Calculated properties

silver indium telluride (AgInTe2) in #160 (-1.6% biaxial strain in the (11-20) plane) was studied in PBEsol, where its calculated band gap equals 0.0 eV. In the lab, unstrained AgInTe2 (I-42d) shows a band gap of 0.96 eV.
An atomically thin sheet of GeSe was studied in HSE06@PBE, where its calculated band gap equals 1.2 eV.
titanium vanadium oxide (TiVO4) in #65 (+2% biaxial strain in the (001) plane) was studied in PBE, where its calculated band gap equals 0.0 eV.
AlB2N2P in #38 was studied in r2SCAN+rVV10, where its calculated band gap equals 1.1 eV.
YMn2Ge2C in #123 (+1.5% shear strain between [100] and [001]) was studied in PBE, where its calculated band gap equals 0.0 eV.
Within PBEsol, cesium copper fluoride (Cs2CuF4) in #139 is found to have a calculated band gap of 0.0 eV.
Within r2SCAN, intermetallic Ag3In3Bi2 in #6 (at 1.5 GPa) is found to have a calculated band gap of 0.0 eV.
SnHf2O6 in C222 was studied in HSE06@PBE, where its calculated band gap equals 5.4 eV.
Cs2SiP2 in #72 (-1.5% uniaxial strain along [010]) was studied in HSE06@PBE, where its calculated band gap equals 2.1 eV.
Within HSE06, rubidium silver indium fluoride (Rb2AgInF6) in #225 is found to have a calculated band gap of 3.6 eV.
Within PW91, CaRu2PAs in #107 is found to have a calculated band gap of 0.0 eV.
Within HSE03, Ag2Bi2S3Te3 in #8 is found to have a calculated band gap of 0.2 eV.
Within AM05, CsRb in P4/mmm (-3.6% biaxial strain in the (001) plane) is found to have a calculated band gap of 0.0 eV.
Within HSE06, diamond cubic Si is found to have a calculated band gap of 1.2 eV. When it is measured, the band gap is 1.11 eV (300 K).
Within PBE, lithium tantalum niobium oxide (Li2TaNbO6) in #5 (+2% uniaxial strain along [010]) is found to have a calculated band gap of 3.8 eV.
SnSSe in #8 (-2% uniaxial strain along [010]) was studied in PBE+D3(BJ), where its calculated band gap equals 0.5 eV. Experimentally, SnSSe (alloy, P-3m1) has a band gap of 1.59 eV (nanostructure, diffuse reflectance).